Calculated properties

[r2SCAN+rVV10] Au5Sn (R32), at 5 GPa: volume = 17.5 Å³/atom; vs measured: Au5Sn (R32) at ambient pressure: volume = 17.88 Å³/atom (diffraction)